## monoclinic ordered In<sub>0.5</sub>Ga<sub>0.5</sub>Al<sub>4</sub>As<sub>2</sub>Bi<sub>3</sub> (No. 6)
r2SCAN results
average volume per atom: 29 Å3/atom

## Pt5Zn (P4/mmm)
HSEsol results
average volume per atom: 14 Å3/atom

## orthorhombic vanadium germanide (VGe<sub>2</sub>) (No. 62)
r2SCAN results
average volume per atom: 15 Å3/atom

## monoclinic lanthanum aluminum lutetium oxide (La<sub>2</sub>AlLuO<sub>6</sub>) (No. 6), uniaxial strain ε = -1% along [001]
PBEsol results
average volume per atom: 16 Å3/atom

## rhombohedral B<sub>5</sub>P<sub>2</sub>AsSb<sub>2</sub> (No. 160)
r2SCAN results
average volume per atom: 15 Å3/atom

## orthorhombic cesium copper zirconium telluride (Cs<sub>2</sub>Cu<sub>2</sub>ZrTe<sub>4</sub>) (No. 21), under biaxial strain of -0.75% in the (001) plane
HSE06 results
average volume per atom: 34 Å3/atom

## trigonal NbGeC<sub>2</sub> (No. 156)
SevenNet-l3i5 (machine-learned potential) results
average volume per atom: 13 Å3/atom

## tetragonal Sc<sub>3</sub>Co<sub>2</sub>Zn intermetallic (No. 123), alternating spin-up and spin-down (110) planes
PBEsol results
average volume per atom: 16 Å3/atom

## cubic CrSn intermetallic (No. 198)
r2SCAN results
remark: not the ground state; doubtful
average volume per atom: 20 Å3/atom

## SrPbLa2CoTe2O12 (R3, no. 146)
PBEsol results
average volume per atom: 13 Å3/atom

## In3GaTeS3 (Pm), +1% biaxial strain in the (001) plane
PBEsol results
average volume per atom: 25 Å3/atom

## orthorhombic cesium sodium hafnium selenide (Cs<sub>2</sub>Na<sub>2</sub>HfSe<sub>4</sub>) (No. 21)
HSE06 results
average volume per atom: 38 Å3/atom

## rhombohedral In<sub>6</sub>AlAs<sub>6</sub>P (No. 160), under biaxial strain of -1% in the (0001) plane
r2SCAN results
average volume per atom: 27 Å3/atom

## hexagonal tungsten selenide (WSe<sub>2</sub>) (No. 187), pressure: 2 GPa
PET-OMAD-S+D3(BJ) (machine-learned potential) results
average volume per atom: 20 Å3/atom
lab value: WSe2 (P63/mmc) at ambient pressure: volume = 20.15 Å³/atom (diffraction)

## tetragonal ordered Si<sub>0.5</sub>Ge<sub>0.5</sub>O<sub>2</sub> (No. 82)
PBEsol results
average volume per atom: 15 Å3/atom

## trigonal scandium titanium nitride (ScTi<sub>2</sub>N<sub>3</sub>) (No. 164)
PBEsol results
average volume per atom: 10 Å3/atom

## tetragonal RbKMgSnTe<sub>4</sub> (No. 89)
HSE06 results
average volume per atom: 36 Å3/atom

## Sc8Sn4TeSe3 (R-3m)
PBEsol results
average volume per atom: 23 Å3/atom

## tetragonal yttrium scandium indium carbide (YSc<sub>2</sub>InC) (No. 123)
PBEsol results
average volume per atom: 20 Å3/atom

## orthorhombic ZrTaAu<sub>8</sub> intermetallic (No. 65)
HSE06 results
average volume per atom: 18 Å3/atom

## HgI (I4/mmm), at 1 GPa
BEEF-vdW results
average volume per atom: 38 Å3/atom
lab value: HgI (I4/mmm) at ambient pressure: volume = 35.39 Å³/atom (diffraction)

## orthorhombic platinum palladium antimonide (PtPdSb<sub>4</sub>) (No. 74)
r2SCAN results
average volume per atom: 24 Å3/atom

## rhombohedral tin telluride (Sn<sub>2</sub>Te<sub>3</sub>) (No. 166)
PET-OMat-S (machine-learned potential) results
average volume per atom: 33 Å3/atom

## monoclinic calcium iron nitride (Ca<sub>2</sub>FeN<sub>2</sub>) (No. 12)
PBEsol results
remark: not the ground state
average volume per atom: 15 Å3/atom

## monoclinic TiAlMo<sub>12</sub> intermetallic (No. 10), pressure: 3 GPa
PBEsol results
average volume per atom: 15 Å3/atom

## tetragonal Nb<sub>7</sub>Ru intermetallic (No. 139)
r2SCAN results
average volume per atom: 17 Å3/atom

## orthorhombic Ba<sub>2</sub>ScBiSn<sub>2</sub>O<sub>9</sub> (No. 65)
PBEsol results
average volume per atom: 14 Å3/atom

## Cu10AlIn (P-62m), -1% biaxial strain in the (0001) plane
r2SCAN results
average volume per atom: 12 Å3/atom

## monoclinic C<sub>6</sub>Br<sub>6</sub> (No. 14)
PET-MAD-S 1.6+D3(BJ) (machine-learned potential) results
average volume per atom: 22 Å3/atom

## triclinic Mn<sub>3</sub>Fe<sub>6</sub>Ni<sub>4</sub>Pd<sub>2</sub> intermetallic (No. 2)
PET-OMat-S (machine-learned potential) results
average volume per atom: 12 Å3/atom

## trigonal Mo<sub>2</sub>TiS<sub>2</sub>Se<sub>4</sub> (No. 164)
r2SCAN+rVV10 results
average volume per atom: 20 Å3/atom

## cubic Ne (No. 225)
HSE06+D3 results
remark: doubtful: two programs disagree under rVV10
average volume per atom: 19 Å3/atom